Ga1 N2 Ni4 Zn1 [P-6m2, #187] by HSE06 -> enthalpy of formation 0.24 eV per atom
KMnCl3 [Pm-3m], -2% biaxial strain in the (111) plane by evGW@r²SCAN -> theoretical E_g 7.11 eV
Co9 Fe1 Pt2 [P3m1, #156] by LDA -> total magnetic moment per atom 1.45 μ_B/atom
Ba1 Li1 Te3 Y1 [P2_1/m, #11] by AM05 -> theoretical E_g 0.88 eV
WAl8 [I4/mmm], +2% biaxial strain in the (001) plane, other dimensions held by MN12-L -> theoretical E_g 0.00 eV
Al5 As4 Ga1 Sb2 [P3m1, #156], +1.8% shear deformation between [0001] and [1-100] by r2SCAN -> E_strain 0.796 meV per atom, shearing stress (τ) 0.565 GPa
Au2 Co1 Sn1 [P4/mmm, #123] by PBEsol -> total magnetic moment per atom 0.38 μ_B/atom
Ba2 Cl6 Sr1 [P-62m, #189] by DD-RSH-CAM -> theoretical E_g 7.15 eV
SnC6Si [Amm2], +2% uniaxial strain along [010] by rSCAN -> n at 193 nm 1.006, optical extinction coefficient at a wavelength of 193 nm 0.929
Br1 I2 K3 [Imm2, #44] by HSE06 (remark: doubtful) -> m_h* (harmonic average over directions) 4.772 m₀
Ir4Zn3Si [I4/mmm] by r²SCAN+SOC -> mean atomic volume 13.3 Å³/atom
Hg6 S2 Se1 Te3 [P3m1, #156] by HSE06 -> theoretical E_g 0.00 eV
Cd2 In3 Ta1 Zn1 [C2/m, #12] by HSE06 -> enthalpy of formation 0.06 eV per atom
ScAgSe2 [P-3m1], +2.25% biaxial strain in the (10-10) plane, other dimensions held by HSE12 -> theoretical E_g^dir 2.758 eV
H1 I1 S1 Ti1 [R3m, #160] by mBJ -> lowest photon energy hν with α ≥ 10 μm⁻¹ 1.701 eV, R(589 nm) 36.23 %, n at 589 nm 3.910, optical extinction coefficient at a wavelength of 589 nm 0.644, n at 193 nm 1.535, optical extinction coefficient at a wavelength of 193 nm 1.338
C1 Hf1 In1 Nb1 [P-3m1, #164] by MACE-MPA-0 (machine-learned potential) -> lowest optical-branch frequency at the BZ center (negative for an imaginary mode) 55.14 cm^-1
Hg2 Mg3 Se2 Te3 [Imm2, #44] by DD-r²SCANH -> theoretical E_g^dir 1.596 eV
Br3 Cs2 I2 In3 [C2/m, #12] by HSE06 -> theoretical E_g 2.76 eV
Mo6 Ti7 [R-3m, #166], under biaxial strain of +1.5% in the (0001) plane by r2SCAN -> average DOS within approximately ±0.4 eV of the Fermi level 1.064 states/eV per atom, E_strain 6.705 meV per atom, direction-averaged in-plane stress σ_ip (positive for tension) 4.389 GPa
In4 S1 Se5 [C2/m, #12] by PBEsol -> mean atomic volume 25.0 Å³/atom
Al1 Se1, atomically thin sheet by rev-vdW-DF2 -> lowest optical-branch frequency at the BZ center (negative for an imaginary mode) 60.41 cm^-1
WMnFeGa [F-43m] by PBEsol+DMFT -> highest long-lived on-site d-electron moment in the paramagnetic (PM) phase 0.099 Bohr magnetons, largest instantaneous d-shell moment m_inst 1.821 Bohr magnetons, mass enhancement m*/m 1.227
WTi2Mo2C5 [R3m], -1.2% biaxial strain in the (0001) plane by PET-OMat-S (machine-learned potential) -> mean atomic volume 10.2 Å³/atom
Fe1 Sn2 [Fddd, #70], ↑↓↑↓ spin stacking of (001) planes by PBEsol -> mean atomic volume 18.2 Å³/atom [experiment: Fe1 Sn2 (I4/mcm): volume 18.92 Å³/atom (295 K, diffraction)]
C26H18N4Ni [Cmc2_1, #36] by DD-RSH-CAM -> theoretical E_g^dir 3.031 eV
Bi2 Cl1 S3 Sc1 Se1 [Cm, #8], under biaxial strain of +0.75% in the (001) plane by PET-OMat-S+D3(BJ) (machine-learned potential) (remark: doubtful: it relaxed to a cell whose proportions differ from the given one's by over 8%) -> mean atomic volume 23.3 Å³/atom
Hf3 In3 Sc2 [Immm, #71] by r2SCAN -> crystallographic density D_x 9.173 g/cc, ⟨d_NN⟩ 3.071 Å, lattice constant a 4.316 Å, lattice constant b 4.361 Å, cell length c 18.66 Å, ⟨d⟩ from the Sc site to its 12 NNs 3.163 Å
Cr2 Ni1 O6 Ti1 [R3, #146] by optB88-vdW -> maximum spin magnetic moment on a single atom 2.733 Bohr magnetons
Co1 Rh5 [Cmmm, #65] by PBEsol -> enthalpy of formation 0.05 eV per atom
Hg1 In2 Pt3 [P4/mmm, #123] by PET-MAD-S 1.6 (machine-learned potential) -> mean atomic volume 17.6 Å³/atom
Ca3 O3 S4 Ta2 [P6_3, #173] by SevenNet-0 (machine-learned potential) -> modulus of rigidity (Hill average) 20.36 GPa, isotropic Young's modulus in the Voigt–Reuss–Hill (VRH) scheme 54.17 GPa, elastic tensor component C11 69.81 GPa, elastic tensor component C12 36.63 GPa, elastic tensor component C13 41.83 GPa, elastic tensor component C33 113.0 GPa
Na2InH5 [P4/mmm] by LDA -> theoretical E_g 0.00 eV